Calculated properties

Q: What does PBE+rVV10L give for LiV2O4 in P21/m, monoclinic?
A: The density of states within about 0.4 eV of the Fermi level is 0.512 states/eV per atom, the spin polarisation near the Fermi level is 90.46 % and the largest spin moment on one atom is 1.384 μB.

Task: estimate the LDA result for rock-salt TiN in Fm-3m, cubic (uniaxially strained by -1% along [001]).
Answer: density of states at the Fermi level 0.386 states/eV per atom, mean Fermi velocity 7.624 10⁵ m/s, energy relative to the unstrained cell 1.932 meV/atom and uniaxial stress, positive in tension -6.956 GPa

Q: What does SevenNet-l3i5 (machine-learned potential) give for VFe3N in Pm-3m, cubic?
A: The volume is 10.2 Å³/atom.

Q: What does PBE give for HfZrGe2O8 in C2/m, monoclinic (under uniaxial strain of +1.5% in the [010] direction, other dimensions fixed)?
A: The hole mass (harmonic mean over directions) is 1.749 m_e, the energy relative to the unstrained cell is 3.059 meV/atom and the uniaxial stress, positive in tension is 6.148 GPa.

Q: What does PBE give for HfZrN2 in P4/mmm, tetragonal?
A: The density is 10.39 g/cm³, the mean distance to the nearest neighbour is 2.281 Å, the lattice constant a is 3.229 Å, the lattice constant c is 4.563 Å and the mean distance from the Zr site to its 6 nearest neighbours is 2.283 Å.

Q: What does PBE give for Co3Ni5B4 in Amm2, orthorhombic (-3% biaxial strain parallel to (001), zero out-of-plane strain) (remark: doubtful)?
A: The shortest distance from B to its first shell of neighbours is 1.929 Å.

Q: What does PET-OMat-S (machine-learned potential) give for CoNi2B3 in C2/m, monoclinic?
A: The volume is 7.9 Å³/atom.

Q: What does LDA give for MoSeS in P-6m2, hexagonal?
A: The mean electron mass is 0.65 m_e.

Q: What does WC give for ZrNbRu2Si2 in Pm, monoclinic?
A: The density of states within about 0.4 eV of the Fermi level is 0.627 states/eV per atom.

Q: What does PET-OMat-S (machine-learned potential) give for SnSi3O8 in C2/m, monoclinic (uniaxially strained by -2% along [010])?
A: The volume is 9.0 Å³/atom.

Task: estimate the r2SCAN result for K2RbBiBr6 in Fm-3m, cubic.
Answer: density 3.210 g/cm³, mean distance to the nearest neighbour 3.164 Å, lattice constant a 12.08 Å and mean distance from the Br site to its 2 nearest neighbours 3.020 Å

Q: What does PET-OMat-S (machine-learned potential) give for zinc-blende GaAs (remark: without LO-TO splitting)?
A: The top optical phonon is 252 cm-1.
As measured, it has a highest zone-centre phonon of 268.2 cm⁻¹ (far-infrared ellipsometry).

Task: estimate the SevenNet-l3i5 (machine-learned potential) result for Co3S4 in Fd-3m, cubic.
Answer: volume 14.3 Å³/atom
Measurements on it find a volume of 14.84 Å³/atom (diffraction).

Task: estimate the PBEsol result for AuMnSb in I-4m2, tetragonal.
Answer: energy of formation 0.09 eV/atom

Task: estimate the SevenNet-0 (machine-learned potential) result for ZrSnSe4 in I-4, tetragonal (+1.5% (110) biaxial strain).
Answer: volume 34.0 Å³/atom

Task: estimate the PBE+D3(BJ) result for beta-quartz SiO2.
Answer: energy of formation -2.82 eV/atom
Measurements on SiO2 (phase not stated) find a formation enthalpy of -910.9 kJ/mol (298.15 K, solid).